Computed values

When a substitutional N impurity at the S site (N$_{\mathrm{S}}$) (next to 1 Hf and 2 Sn) in HfTiSn$_{2}$S$_{8}$ (C2/m, monoclinic) (doped with 12.5% nitrogen) is calculated with DFT (PBEsol), the lattice constant a is 12.56 Å, the lattice constant b is 7.035 Å, the lattice constant c is 6.840 Å, the mean distance from the doped site to its 3 nearest neighbours is 2.075 Å and the change in volume per atom is -6.021 %.

When Ti$_{3}$CN$_{2}$(1 0 0) (C2/m, monoclinic) (film thickness 13.5 Å) is calculated with DFT (PBEsol), the work function is 3.67 eV.

When Ru substituting for Mo in LiMoN2 (Cm) (under +2% of biaxial strain in the (10-10) plane (on the ordered crystal's own axes), 11.1% Ru) is calculated with DFT (PBE) (remark: doubtful), the density of states within about 0.4 eV of the Fermi level is 0.388 states/eV per atom.

When D019 NbCo$_{3}$(0001) (film thickness 8.3 Å) is calculated with WC (remark: doubtful: it includes the strain energy of another functional's geometry), the surface energy is 2.97 J/m2.

When the (111) surface of C (Fd-3m) (6.2 Å film, hydrogen-capped) is calculated with r2SCAN+D4 (remark: doubtful: it includes the strain energy of another functional's geometry), the surface energy relative to the bulk and H2 molecules is -0.796 J/m².

We ran DFT (PBEsol) on CdSnAs2 (R-3m) and found that its density of states within about 0.4 eV of the Fermi level is 0.508 states/eV per atom.

When a sheet of Bi$_{2}$InSbTe$_{6}$ is calculated with DFT (PBEsol) (remark: doubtful), the ionization energy is 5.13 eV.

When PtCuAl$_{4}$ (Cmme, orthorhombic) is calculated with DFT (PBEsol), the density of states within about 0.4 eV of the Fermi level is 0.393 states/eV per atom.

When the (110) surface of YPtSb (F-43m) (11.5 Å film) is calculated with LAK, the work function is 3.62 eV.

We ran r2SCAN+D3(BJ) on the (010) surface of AlNbO4 (Pbcn) (11.3 Å film) and found that its electron affinity is 3.92 eV.

When Ca2Mn3O8 (C2/m) is calculated with DFT (PBEsol), the largest spin moment on one atom is 2.425 μB. When Ca2Mn3O8 (C2/m) is measured, the ordered moment is 2 μB (for Mn, 4 K, neutron powder diffraction).

When orthorhombic CsPbBr$_{3}$ (Pnma, orthorhombic) is calculated with DFT (PBEsol), the computed band gap is 2.72 eV.

When TiTaAl4 (Amm2) is calculated with MACE-MPA-0 (machine-learned potential), the energy of formation is -0.35 eV/atom.

When ordered Si$_{0.5}$Ge$_{0.4}$Sn$_{0.1}$ (R3m, rhombohedral) is calculated with AM05, the density of states within about 0.4 eV of the Fermi level is 0.096 states/eV per atom.

We ran r2SCAN meta-GGA on Ag4SeSO8 (F222, No. 22) and found that its mean electron mass is 0.42 m_e.

When MoV4Si3 (I4/mcm) is calculated with vdW-DF2, the volume is 14.3 Å³/atom.